HSE06 hybrid DFT gives Ba2ZrO4 (I4/mmm) (at the lattice parameters of Ba2AlO4) a calculated lowest direct bandgap of 4.949 eV, a polycrystalline shear modulus in the Voigt-Reuss-Hill approximation of 69.41 GPa, an aggregate Young's modulus Y (VRH) of 188.3 GPa, a C11 of 432.6 GPa, a C12 of 130.4 GPa and a C13 of 128.4 GPa.

rSCAN predicts that TiIrCu4 (F-43m) has a DOS within ~0.2 eV of E_F of 0.768 states/eV per atom.

DFT (PBEsol) gives Ba2MnSe4 (Fmmm) (under uniaxial strain of -3% in the [100] direction, other dimensions fixed) (remark: not the ground state) a total magnetic moment per atom of 0.0 μB per atom.

HSE06+D3(BJ) predicts that uranium nitride bromide (UNBr) (P4/nmm) has a total magnetic moment per atom of 0.7 μB per atom.

PET-MAD-S 1.6 (machine-learned potential) predicts that Ag8Ge (I4/mmm) has a lowest zone-center optical phonon frequency (negative if imaginary) of 75.44 1/cm.

HSE06+BSE predicts that C6H12N2O4 (P-1) (1 GPa) has a binding energy E_b of the lowest-energy direct exciton of 2.639 eV and an optical gap (lowest bright exciton) of 4.095 eV.

r2SCAN meta-GGA gives K4Zn4As2BiSb (I4mm) a crystal density of 4.612 g/cm3, a nearest-neighbor distance averaged over all atoms of 2.924 Å, a lattice parameter along the a axis of 6.365 Å, a c of 15.97 Å and a mean distance d_avg of the 4 nearest atoms from the Zn site of 2.717 Å.

LDA (VWN) predicts that NpFe2Si2 (I4/mmm) (+3% biaxial strain parallel to (001)) has a total magnetic moment per atom of 0.6 μB per atom.

DFT-LDA predicts that B20 CoSi (P213) has an atomic volume of 10 Å^3/atom.

SevenNet-0 (machine-learned potential) gives Li2USe3 (C2/m) an atomic volume of 23 Å^3/atom.

DFT (PBEsol) predicts that Ni7Si (Fm-3m) has a DOS within ~0.2 eV of E_F of 1.267 states/eV per atom, a spin polarization near the Fermi level of -63.68 %, a highest spin magnetic moment among all atomic sites of 0.595 Bohr magnetons, a polycrystalline shear modulus in the Voigt-Reuss-Hill approximation of 98.82 GPa, an aggregate Young's modulus Y (VRH) of 259.8 GPa and a C11 of 313.7 GPa.

SOGGA predicts that Y4CuAuZn2 (Pmm2) has a DOS within ~0.2 eV of E_F of 0.749 states/eV per atom.

r2SCAN+D3(BJ)-ATM predicts that C4H12F4O2Se2Sn2 (P-1) has a reciprocal of the direction-averaged inverse hole effective mass of 2.338 m_0.

MACE-MPA-0+D3(BJ) (machine-learned potential) predicts that Al6As5Sb (Pm) has an atomic volume of 24 Å^3/atom.

DFT (PBEsol) gives La2Pt3ZnSn4 (P-4m2) (-1.5% biaxial strain in the (001) plane) a DOS within ~0.2 eV of E_F of 0.405 states/eV per atom and a half-trace of the in-plane stress tensor (compression negative) of -0.573 GPa.

r2SCAN meta-GGA gives Sn5S2SeTe2 (C2/m) a ΔH_f of -0.3 eV atom⁻¹.

revTPSS gives CuCdAlS3 (Cm) a conduction-band effective mass of 0.18 m_0.

HSE06 hybrid DFT predicts that Mo7Ni3 (C2/m) has a calculated electronic band gap of 0.0 eV.

r2SCAN+D3(BJ)-ATM predicts that C12H4Cl4S4 (P21/c) (at 2 GPa) has an atomic volume of 13 Å^3/atom. When C12H4Cl4S4 (P21/c) at ambient pressure is measured, the volume is 14.94 Å³/atom (123 K, diffraction).

HSE06 hybrid DFT gives Ag3NbSe2Te2 (Fmm2) a calculated electronic band gap of 1.0 eV.

DFT (PBEsol) predicts that Ca2PbBiO6 (R3) ((10-10)-plane biaxial strain: -1.5%, cell clamped out of plane) has a calculated electronic band gap of 0.0 eV.

MACE-MPA-0 (machine-learned potential) predicts that RbNaZnSe2 (C2/c) (remark: without LO-TO splitting) has a highest Γ-point phonon frequency of 214 1/cm.

DFT (PBEsol) predicts that RuCo4Al5 (Cmmm) (-2.4% biaxial strain in the (001) plane, other dimensions held) has a DOS within ~0.2 eV of E_F of 0.307 states/eV per atom, a strain energy of 21.38 meV atom⁻¹ and a half-trace of the in-plane stress tensor (compression negative) of -12.63 GPa.

HSE06 hybrid DFT predicts that KYSiSe2S2 (P21) (remark: doubtful) has a conduction-band effective mass of 1.38 m_0.

HSE06 hybrid DFT gives AsNi2GaO6 (R3) a calculated lowest direct bandgap of 3.141 eV, a reciprocal of the direction-averaged inverse hole effective mass of 3.031 m_0 and a highest spin magnetic moment among all atomic sites of 1.725 Bohr magnetons.

MACE-MPA-0 (machine-learned potential) gives CoAu2AgIn (P3m1) a C44 of 25.89 GPa, a ν (Hill average) of 0.400, a longitudinal sound speed in the polycrystalline material of 3.151 km/s, a transverse acoustic velocity v_T in polycrystalline form of 1.288 km/s and a θ_D from the mean sound velocity of 162.3 K.

DFT-LDA predicts that MgLi2SnS4 (P-42m) has a reciprocal of the direction-averaged inverse hole effective mass of 0.696 m_0.

r2SCANh gives wolframite-type gallium tantalate (P2/c) a calculated electronic band gap of 5.0 eV. When it is measured, the band gap is 4.61 eV (powder, diffuse reflectance).

DFT (PBEsol) predicts that FeTi2S4 (F-43m) has an atomic volume of 17 Å^3/atom.

r2SCAN+SOC predicts that WIn8 (I4/mmm) has a DOS within ~0.2 eV of E_F of 0.595 states/eV per atom.

DFT (PBEsol) predicts that Mg2Zn3Se3Te2 (Cm) has a conduction-band effective mass of 0.12 m_0.

HSE06 hybrid DFT predicts that Cd2BiPSe6 (Cmc21) has a calculated electronic band gap of 1.5 eV.